Calculated properties

HSE06 hybrid DFT gives YNbO₄ (yttrium niobate) (I4₁/amd, No. 141) a computed Eg of 5.65 eV. As measured, YNbO4 (monoclinic fergusonite, C2/c) has a band gap of 4.56 eV (powder, 300 K, diffuse reflectance).
DFT-LDA gives InGaAs2 (Cm) (+1.5% biaxial strain in the (001) plane) a computed Eg of 0.00 eV. In the lab, Ga0.5In0.5As (alloy) shows a band gap of 0.8 eV (polycrystal, 100 K, direct, n = 5e16 to 2.5e18 cm-3, photoconductivity).
HSE06 hybrid DFT gives Mg₂RbCsSb₂ (P4mm, No. 99) a computed Eg of 1.49 eV.
GAM predicts that Co₃ScC (Pm3̄m, No. 221) (at the lattice parameters of ScRh₃C) has a computed Eg of 0.00 eV.